DFT results

DFT (PBE) run on magnesium nickel oxide (MgNiO2) (space group C2/m) (remark: doubtful) finished: shortest distance from Mg to its first shell of neighbours = 2.086 Å, longest distance from Mg to its first shell of neighbours = 2.134 Å
DFT (LDA) run on NbMoSn2S8 (space group Pmm2) finished: density of states within about 0.4 eV of the Fermi level = 0.438 states/eV per atom
DFT (r2SCAN) run on WPBr, free-standing 2D crystal finished: theoretical smallest direct gap = 0.613 eV
DFT (PBEsol) run on TaNb3C2N2 (space group Pmm2), (001)-plane biaxial strain: +1.5% finished: density of states within about 0.2 eV of the Fermi level = 0.550 states/eV per atom, energy relative to the unstrained cell = 10.65 meV/atom, mean in-plane stress, positive in tension = 10.33 GPa
PET-OMAD-S (machine-learned potential) run on MoGeO4 (space group I-4m2) finished: shear modulus (Hill average) = 44.05 GPa, Young's modulus (Hill average) = 120.9 GPa, elastic constant C11 = 233.5 GPa, elastic constant C12 = 116.8 GPa, elastic constant C13 = 121.3 GPa, elastic constant C33 = 233.0 GPa
MACE-MPA-0 (machine-learned potential) run on Ti8Si5Ge3 (space group Pm), (001)-plane biaxial strain: -1% finished: volume = 15.1 Å³ per atom
r2SCAN+rVV10 run on GeSb2Se4 (space group R3m) finished: formation energy = -0.23 eV per atom
DFT (PBE) run on GeSi5C6 (space group P3m1) finished: lattice constant a = 3.122 Å, lattice constant c = 15.32 Å, density = 3.661 g/cm³, mean distance to the nearest neighbour = 1.903 Å
PET-MAD-S 1.6 (machine-learned potential) run on BaFe2S3 (space group Cmcm), +0.75% uniaxial strain along [100] finished: volume = 19.9 Å³ per atom [measured: unstrained BaFe2S3 (Cmcm): volume 21.70 Å³/atom (diffraction)]
DFT (PBEsol) run on scandium indium nitride (Sc2InN3) (space group P-3m1) finished: lowest optical phonon at the zone centre (negative if imaginary) = 119.5 cm⁻¹, mean electronic relative permittivity = 9.550, long-wavelength refractive index (mean over directions) = 3.090, birefringence (extraordinary less ordinary index) = -0.064
LAK run on Ru6GeSi (space group R-3m) finished: density of states within about 0.2 eV of the Fermi level = 1.156 states/eV per atom
DFT (PBEsol) run on HfZrSe2Te2, free-standing 2D crystal, uniaxial ε = +6% along the shortest lattice translation (remark: doubtful: the gap is so narrow that the bands may be crossed or inverted) finished: theoretical smallest direct gap = 0.144 eV
DFT (PBEsol) run on InCoO3 (space group P63/mmc) finished: theoretical band gap = 0.00 eV
DFT (PBEsol) run on LaVO2S (space group P4/mmm), P = 8 GPa finished: density of states within about 0.2 eV of the Fermi level = 0.576 states/eV per atom, spin polarisation near the Fermi level = 14.01 %
DFT (PBEsol) run on wurtzite magnesium selenide (space group P63mc) finished: lattice constant a = 4.220 Å, lattice constant c = 6.782 Å, density = 3.280 g/cm³, mean distance to the nearest neighbour = 2.569 Å, shortest distance from Mg to another atom = 2.569 Å [measured: a = 4.145, c = 6.723 Å (hexagonal); MgSe (rock salt, Fm-3m): density 4.21 g/cm³]
rVV10 run on In2Ge2O5 (space group P-3m1), on the lattice of Lu2Ge2O5 finished: mean distance to the nearest neighbour = 2.290 Å, mean distance from the In site to its 3 nearest neighbours = 2.125 Å
MACE-MPA-0+D3(BJ) (machine-learned potential) run on yttrium scandium indium nitride (Y2Sc4InN7) (space group I4mm) finished: shear modulus (Hill average) = 137.6 GPa, Young's modulus (Hill average) = 330.6 GPa, elastic constant C11 = 380.2 GPa, elastic constant C12 = 79.51 GPa, elastic constant C13 = 99.09 GPa, elastic constant C33 = 344.1 GPa
PET-OMat-S (machine-learned potential) run on Ga3PAs2 (space group P3m1) finished: volume = 22.8 Å³ per atom
PBE+D3(BJ) run on Sn4S7Se (space group P3m1), (0001)-plane biaxial strain: +2.4% finished: energy relative to the unstrained cell = 10.79 meV/atom, mean in-plane stress, positive in tension = 3.079 GPa
PET-OMat-S (machine-learned potential) run on cobalt platinum silicide (Co3PtSi4) (space group R3) finished: elastic constant C44 = 70.68 GPa, Poisson's ratio (Hill average) = 0.337, longitudinal speed of sound in a polycrystal = 5.997 km/s, transverse speed of sound in a polycrystal = 2.971 km/s, elastic Debye temperature = 435.9 K
DFT (PBEsol) run on Sn2C5Si (space group P3m1) finished: volume = 12.2 Å³ per atom
WC run on Fe2AlB2 MAB phase finished: density of states within about 0.2 eV of the Fermi level = 0.434 states/eV per atom, spin polarisation near the Fermi level = -8.15 %, largest spin moment on one atom = 1.283 μB [measured: ordered moment 1.19 μB (powder, for Fe, 2 K, saturation magnetization per Fe atom)]
DFT (PBEsol) run on Be-Ru-Pt compound Be2RuPt (space group P4/mmm), P = 2 GPa finished: lattice constant a = 2.765 Å, lattice constant c = 5.603 Å, density = 12.18 g/cm³, mean distance to the nearest neighbour = 2.391 Å
MACE-MPA-0 (machine-learned potential) run on Si11C (space group Pm), +1% biaxial strain in the (001) plane, other dimensions held finished: energy relative to the unstrained cell = 2.238 meV/atom, mean in-plane stress, positive in tension = 1.875 GPa
DFT (PBEsol) run on Mg3Zn2Se5 (space group C2/m) finished: hole mass (harmonic mean over directions) = 0.397 m_e
MACE-MPA-0 (machine-learned potential) run on In3PAs2 (space group Pmm2), +1% biaxial strain in the (001) plane finished: lowest optical phonon at the zone centre (negative if imaginary) = 39.86 cm⁻¹
SevenNet-l3i5 (machine-learned potential) run on Ge7Si3 (space group Imm2) (remark: without LO-TO splitting) finished: highest zone-center phonon frequency = 351 cm⁻¹
rev-vdW-DF2 run on TiSiP2I2 (space group Pm), P = 2 GPa finished: density of states within about 0.2 eV of the Fermi level = 0.335 states/eV per atom
r2SCAN+SOC run on TaTi3Si3Ge (space group Pm) finished: density of states within about 0.2 eV of the Fermi level = 0.541 states/eV per atom
DFT (PBEsol) run on Al4P3As (space group Cm) (remark: doubtful) finished: mean electron effective mass = 0.31 electron masses
DFT (r2SCAN) run on RuCoNiSi6 (space group P3m1), +2% uniaxial strain along [1-100], other dimensions held finished: density of states within about 0.2 eV of the Fermi level = 0.315 states/eV per atom
EAM (force field) run on Zr6Au2Cu (space group C2/m) (remark: doubtful: it relaxed to a cell whose proportions differ from the given one's by over 8%) finished: volume = 21.2 Å³ per atom